Calculated properties

crystal & symmetry & case & functional & remark & result & lab value \\
\hline
GeBiInTe4 & - & Sn substituting for Bi in a sheet, under +1% of biaxial strain in its plane, 1 in 4 & GGA-PBE & doubtful & E_vac − E_F 4.90 eV & - \\
Ti₆CN₅ & P2/m & Pb_{Ti} (site 2 of 4), 1 out of 12 & GGA-PBE & - & density of states within about 0.4 eV of the Fermi energy 0.415 states/eV per atom & - \\
Mo₂S₃Se & Pmn2₁ & neutral Vac_{S} (site 3 of 3), supercell size: 24 atoms, reference: pure elements & PBE+rVV10L & doubtful: it includes the strain energy of another functional's geometry & formation enthalpy 3.06 eV & - \\
TiNbCN & I-4m2 & B_{N} (next to 4 Nb and 2 Ti), doped with 12.5% boron & MS2 & - & density of states within about 0.4 eV of the Fermi energy 0.329 states/eV per atom & - \\
rhombohedral Cu6As2P3Br3 & #146 & neutral bromine on the arsenic site (site 2 of 2), 28 atoms per supercell, pure elements as reference & GGA-PBE & - & formation enthalpy 0.59 eV & - \\
barium platinum antimonide BaPtSb & P-6m2 & (11-20) surface plane, 11.5 Å thick layer & r²SCAN & - & calculated VBM–CBM gap 0.00 eV & bulk BaPtSb (P-6m2): band gap = 0 eV (a metal, no gap) \\
MoAlB MAB phase & Cmcm & (001) surface, 4.6 Å film & DFT-LDA & doubtful: the k-mesh, or the interpolation on it, may be too coarse & E_vac − E_F 4.58 eV & - \\
intermetallic ZrTi₂ & P-6m2 & (11-20) surface plane, 7.0 Å thick layer & GGA-PBEsol & - & E_vac − E_F 4.32 eV & - \\